Simulation summary

* cubic BaNbO₃, (111)-plane biaxial strain: -0.5%: r2SCAN meta-GGA lattice constant a 4.092 Å, density 6.743 g/cm³, mean distance to the nearest neighbour 2.214 Å, shortest distance from Nb to its first shell of neighbours 2.046 Å, longest distance from Nb to its first shell of neighbours 2.046 Å, strain normal to the (111) plane 0.444 % [expt.: unstrained BaNbO3 (Pm-3m): a = 4.039 Å (diffraction)]
* Fr4K2ICl5 (P-3m1), at 6 GPa: HSE06 hybrid DFT lattice constant a 4.390 Å, lattice constant c 24.19 Å, density 5.242 g/cm³, mean distance to the nearest neighbour 3.191 Å, shortest distance from Fr to its first shell of neighbours 3.306 Å, longest distance from Fr to its first shell of neighbours 3.310 Å
* intermetallic Ta₃Ti₃WIr₅ (Cmm2), at 5 GPa: r2SCAN meta-GGA lattice constant a 4.218 Å, lattice constant b 12.69 Å, lattice constant c 6.829 Å, density 16.64 g/cm³, mean distance to the nearest neighbour 2.641 Å, shortest distance from Ta to its first shell of neighbours 2.728 Å
* La2Au2CuPt3 (Cm), -1.2% biaxial strain in the (001) plane: r2SCAN meta-GGA lattice constant a 10.71 Å, lattice constant b 4.295 Å, lattice constant c 7.064 Å, density 13.50 g/cm³, mean distance to the nearest neighbour 2.718 Å, shortest distance from Pt to its first shell of neighbours 2.512 Å